A 2D form of SnZnSe₂ (R3m) (3L) was studied in r²SCAN+D3(BJ) (remark: doubtful), where its valence band maximum below the vacuum level equals 6.44 eV.

A (110)-cut slab of PtNiGeSi (~7 Å thick ({110} of the parent tetragonal lattice)) was studied in PBEsol, where its lattice constant a equals 4.737 Å, its length of lattice vector b equals 4.879 Å, its mean nearest-neighbour distance equals 2.366 Å and its vertical height h between the lowest and highest atoms equals 4.996 Å.

Within PBEsol, the (110) surface of CsLi2Cl3 (Cmcm) (21.9 Å film) is found to have a mean nearest-neighbour distance of 2.512 Å, a distance between the top and bottom atomic planes of the slab of 20.71 Å and a minimum distance between any two atoms of 2.260 Å.

Within PBE, the (112̄0) surface plane of RuIr (R3̄m) (slab thickness = 6.8 Å) is found to have a density of states N(E) averaged over approximately EF ± 0.2 eV of 1.420 states/eV per atom.

In(Cd) in RbYCdN₂ (Pmm2) (sublattice concentration 1/6) was studied in rSCAN, where its computed largest eigenvalue gap in the neighborhood of the Fermi level equals 0.323 eV and its computed ε(lowest unoccupied) − ε(highest occupied) equals 0.000 eV.

Within LDA+SOC, a 2D form of Pt₃S₃Te₂Se (remark: doubtful) is found to have a conduction band minimum below the vacuum level of 4.18 eV.

Within PBE, the (100) surface plane of AlGa₂N₃ (Imm2) (slab thickness = 6.3 Å) is found to have a conduction band minimum below the vacuum level of 3.76 eV.

The (001) surface plane of CoPtSi₂ (P2₁) (slab thickness = 9.6 Å) was studied in PBE, where its vacuum work function equals 5.00 eV.

Within r²SCAN+D3(BJ), Br(Te) (site 2 of 4) in In₃Ga₃Se₂Te₄ (Cm) (sublattice concentration 1/12) is found to have a lattice constant a of 18.08 Å, a length of lattice vector b of 4.093 Å, a unit-cell parameter c of 10.57 Å, an average distance from the impurity site to the 3 nearest atoms of 2.800 Å and an atomic volume change ΔΩ/Ω0 of -1.092 %.

Within PBEsol, LuNi₄P₂ (P4₂/mnm) is found to have a lattice constant a of 6.941 Å, a unit-cell parameter c of 3.545 Å, a density ρ of 9.173 g/cm3, a mean nearest-neighbour distance of 2.329 Å and a minimum distance between any two atoms of 2.260 Å. Measurements on it find a = 7.047, c = 3.583 Å (powder X-ray diffraction).

MgTi2O4 (Cmcm) was studied in PBE, where its mean atomic volume equals 10.0 Å³ per atom.

The (001) surface plane of Hf₂Au (I4/mmm) (slab thickness = 11.6 Å) was studied in r2SCAN (remark: doubtful: it includes the strain energy of another functional's geometry), where its γ_surf equals 3.02 J m-2.

Within r2SCAN, CsK₃F₄ (Pm3̄m) is found to have a frequency of the highest optical mode at Γ in the computed cell of 250.3 cm^-1 and a mixing enthalpy with respect to Fm3̄m CsF and Fm3̄m KF of 57.32 meV/atom.

Within SCC-DFTB (tight binding), the (111) surface plane of face-centered cubic silver (slab thickness = 14.0 Å) is found to have a γ_surf of 1.04 J m-2. In the lab, Ag (Fm-3m) shows a mean surface energy of 1.12 J/m² (polycrystal).

The (100) surface of HgZn2SeTe2 (Imm2) (8.6 Å film) was studied in PBE, where its valence band maximum below the vacuum level equals 5.15 eV.

CuSnO2 (P4mm) was studied in PBE+D3 (remark: doubtful: it includes the strain energy of another functional's geometry), where its E_form equals -0.84 eV atom⁻¹.

Within PBE, Bi(Ge) in A15 niobium-germanium (doped with 12.5% bismuth) (remark: doubtful) is found to have a density of states N(E) averaged over approximately EF ± 0.4 eV of 0.974 states/eV per atom.

The (010) surface plane of Ga₂AlAs₃ (Imm2) (slab thickness = 12.1 Å) was studied in HSE06@PBE, where its computed minimum direct energy gap equals 2.012 eV.

Ga4Al2AsN3P2 (C2) was studied in PBE, where its density ρ equals 4.494 g/cm3, its mean nearest-neighbour distance equals 2.088 Å, its lattice constant a equals 5.074 Å, its length of lattice vector b equals 14.71 Å, its unit-cell parameter c equals 5.066 Å and its lattice parameter β (conventional cell) equals 90.52 °.

Within GFN1-xTB (tight binding), Ge₅Si₇ (R3) is found to have a computed largest eigenvalue gap in the neighborhood of the Fermi level of 0.288 eV and a computed ε(lowest unoccupied) − ε(highest occupied) of 0.288 eV.

TiMoS₄ (P6̄m2) was studied in r²SCAN+D3(BJ), where its density of states N(E) averaged over approximately EF ± 0.4 eV equals 0.172 states/eV per atom.

Within HSE06@PBE, a 2D form of PbSe (lead selenide) (Cmcm) (2L) is found to have a conduction band minimum below the vacuum level of 3.23 eV. When PbSe (Fm-3m) is measured, the electron affinity is 4.2 eV.

Within PET-MAD-S 1.6 (machine-learned potential), BaCu₂PAs (I4mm) is found to have an E_form of -0.64 eV atom⁻¹.

EuGe2-type CaSi2 (P-3m1) was studied in PBEsol, where its density of states N(E) averaged over approximately EF ± 0.2 eV equals 0.198 states/eV per atom and its Fermi-surface average of vF equals 6.478 10⁵ m/s.

Within LDA, the (112̄0) surface plane of GaBP₂ (R3m) (slab thickness = 5.2 Å) is found to have a mean nearest-neighbour distance of 1.994 Å, a distance between the top and bottom atomic planes of the slab of 4.159 Å and a minimum distance between any two atoms of 1.871 Å.

In₂Ga₂PSb₃ (Amm2) was studied in MACE-MPA-0 (machine-learned potential), where its E_form equals -0.14 eV atom⁻¹.

Within PBEsol, the (110) surface plane of CuAl₇ (Pmmm) (slab thickness = 4.6 Å) is found to have a mean nearest-neighbour distance of 2.721 Å, a distance between the top and bottom atomic planes of the slab of 2.446 Å and a minimum distance between any two atoms of 2.590 Å.

A 2D form of MgNSe₃ was studied in PBEsol, where its conduction band minimum below the vacuum level equals 5.37 eV.

Within PBE+D3, V(Ga)× in a sheet of GaSe (gallium selenide) (supercell size: 36 atoms) is found to have a computed largest eigenvalue gap in the neighborhood of the Fermi level of 0.936 eV and a computed ε(lowest unoccupied) − ε(highest occupied) of 0.000 eV.

Within PBE, the (010) surface plane of Pd₂SiGe (Pmc2₁) (slab thickness = 6.2 Å) is found to have a density of states N(E) averaged over approximately EF ± 0.2 eV of 0.466 states/eV per atom.

Within HSE06, a sheet of InSbSe3 (R3m) (2 layers) (remark: doubtful) is found to have a conduction band minimum below the vacuum level of 5.46 eV.

Within PBEsol, V(Si)× in SnSiGe₂ (Pmm2) (32-atom simulation cell, with respect to the elemental phases) (remark: doubtful) is found to have an energy of formation of 1.76 eV.